We ran r2SCAN meta-GGA on cubic CuOZn3 [Pm-3m] (fixed Ni3CuO cell) and found that its density of electronic states g(E) within roughly 0.2 eV on either side of the Fermi level is 0.198 states/eV per atom. When rhombohedral Be2Mg3Se2Te3 [R3m] is calculated with GGA-PBEsol, the average volume per atom is 26.0 Å^3/atom. We ran WC on nickeline (AsNi) [P63/mmc] ((10-10) in-plane biaxial strain of +3%) and found that its average volume per atom is 14.4 Å^3/atom. When unstrained AsNi (P63/mmc) is measured, the volume is 14.07 Å³/atom (diffraction). When tetragonal BSb2Sc4 [I4/mmm] is calculated with DFT-LDA, the density of electronic states g(E) within roughly 0.2 eV on either side of the Fermi level is 0.705 states/eV per atom. When orthorhombic O9ScTa3 [Pnma] is calculated with GGA-PBEsol, the static dielectric constant κ is 46.4. We ran MACE-MPA-0 (machine-learned potential) on hexagonal Fe3Ta4 [P6/mmm] and found that its average volume per atom is 15.0 Å^3/atom. When rhombohedral ordered Sc0.2In0.6Al0.2N [R3m] is calculated with r2SCAN meta-GGA, the average volume per atom is 14.3 Å^3/atom. We ran HSE06 hybrid DFT on monoclinic MnSe4Ti [P2/m] and found that its density of electronic states g(E) within roughly 0.2 eV on either side of the Fermi level is 0.192 states/eV per atom, its spin polarisation of the electronic states near the Fermi level is 76.69 % and its largest atomic spin magnetic moment is 3.617 μ_B. We ran MACE-MPA-0+D3(BJ) (machine-learned potential) on ScSeCl [Pmmn] and found that its arithmetic mean of the Voigt and Reuss shear moduli is 21.35 GPa, its aggregate Young's modulus Y (VRH) is 53.72 GPa and its Poisson's ratio (Hill) is 0.258. When Cd3Mg2S4Se [Imm2] is calculated with HSE06 hybrid DFT, the calculated lowest direct bandgap is 1.766 eV. When Pb2CdSnS4 [Pmm2] is calculated with SCAN, the formation enthalpy is -0.54 eV/atom. When hexagonal TaTi5 [P-62m] is calculated with HSE12s, the C33 is 277.2 GPa, the C44 is 50.02 GPa, the Poisson's ratio (Hill) is 0.347, the aggregate compressional wave velocity V_P is 5.578 km/s, the speed of sound (shear waves, polycrystal) is 2.703 km/s and the elastic Debye temperature θ_D is 348.9 K. When tetragonal AsCdNi5 [P4/mmm] is calculated with r2SCAN meta-GGA, the calculated band gap E_g is 0.00 eV. When Be2Zn3S5 [R3m] is calculated with r²SCAN+D4, the electron effective mass m* is 0.41 mₑ. When tetragonal F5Rb [I41/amd] is calculated with DFT-LDA (remark: doubtful: it includes the strain energy of another functional's geometry), the formation enthalpy is -1.09 eV/atom. When rhombohedral O3SrZr [R-3c] is calculated with WC, the calculated lowest direct bandgap is 3.737 eV. We ran r2SCAN meta-GGA on tetragonal GaIr4La2Si3 [P-4m2] and found that its density of electronic states g(E) within roughly 0.2 eV on either side of the Fermi level is 0.569 states/eV per atom. We ran GGA-PBEsol on Sc2InSe [P63/mmc] (remark: without LO-TO splitting) and found that its maximum zone-center phonon frequency (no LO-TO splitting) is 276 1/cm. When monoclinic Ta5W2 [C2/m] is calculated with EAM (force field), the softest optical mode frequency at q = 0 (negative if unstable) is 85.58 1/cm. When monoclinic Ca2Fe3O8Sc [Cm] (fixed Ca2ScIn3O8 cell) is calculated with GGA-PBEsol, the total magnetic moment per atom is 0.95 μB/atom. When orthorhombic Al4As3N [Amm2] (P = 6 GPa) is calculated with GGA-PBEsol, the density of electronic states g(E) within roughly 0.2 eV on either side of the Fermi level is 0.131 states/eV per atom. When tetragonal AuFeGa2Rh4 [P4/mmm] is calculated with GGA-PBEsol, the bulk modulus B_0 is 216 GPa. We ran HSE06 hybrid DFT on cubic CoTi [Pm-3m] (uniaxial strain ε = -2.4% along [111]) and found that its density of electronic states g(E) within roughly 0.2 eV on either side of the Fermi level is 0.300 states/eV per atom and its spin polarisation of the electronic states near the Fermi level is 58.12 %. When rhombohedral Ca6N6OW2 [R-3] (P = 9 GPa) is calculated with r²SCAN+rVV10, the absorption edge at α = 10 μm⁻¹ is 1.880 eV, the reflectivity R(λ = 589 nm) is 26.34 %, the index of refraction n for 589 nm light is 2.911, the Im(ñ) at 589 nm is 0.715, the index of refraction n for 193 nm light is 1.983 and the Im(ñ) at 193 nm is 1.453.